DFT results

1. Suzuki-type Cl8Li6V: LDA largest spin moment on one atom 2.432 μB
2. Ge3N8Si3 [C2], C replacing N (CN) (site 2 of 4), 1 in 16: GGA-PBE calculated widest gap near the Fermi level 1.409 eV, calculated gap between filled and empty levels 1.097 eV
3. Hf4N6TiZr [Cm]: r²SCAN lattice constant a 16.48 Å, lattice constant b 3.170 Å, lattice constant c 5.508 Å, β of the conventional cell 109.5 °
4. GaAlPAs [P3m1], neutral As interstitial, 36-atom cell, from the pure elements: SevenNet-0 (machine-learned potential) defect formation energy 2.25 eV
5. LiNaNbO6Ta [R3]: HSE06@PBE calculated band gap 5.11 eV
6. (001)-oriented AsCu2 surface [P4/nmm], 5.9 Å film: GGA-PBE (remark: doubtful) surface energy 0.56 J/m2
7. Bi2InSbTe6, atomically thin sheet: GGA-PBE (remark: doubtful) electron affinity 4.87 eV
8. In2PSb [P3m1]: optB88-vdW volume 31.7 Å³/atom
9. Sc4AlN5 [C2/m]: LDA (remark: doubtful: it includes the strain energy of another functional's geometry) energy of formation -2.18 eV/atom
10. Fe6SnBi [P-6m2]: r²SCAN net moment 1.96 μB/atom
11. thortveitite-type indium germanate: r²SCAN volume 13.0 Å³/atom; vs experimental value: volume = 12.54 Å³/atom (diffraction)
12. MgTe3Zn2 [P3m1], Se replacing Te (SeTe) (next to 4 Zn), 1 in 12: PET-OMAD-S (machine-learned potential) substitution energy -0.32 eV
13. vanadium dioxide(R), (001) facet, 7.1 Å film: GGA-PBEsol net moment 0.20 μB/atom
14. GeSiCSn [P3m1], (11-20) surface, 7.4 Å film: PBE+D3(BJ) (remark: doubtful: it includes the strain energy of another functional's geometry) surface energy 1.02 J/m2
15. (10-10)-oriented CsI2In surface [P-3m1], 9.0 Å film: GGA-PBEsol calculated band gap 2.54 eV
16. Hg3SeTe2 [I-4m2]: PET-OMat-S+D3(BJ) (machine-learned potential) energy of formation -0.10 eV/atom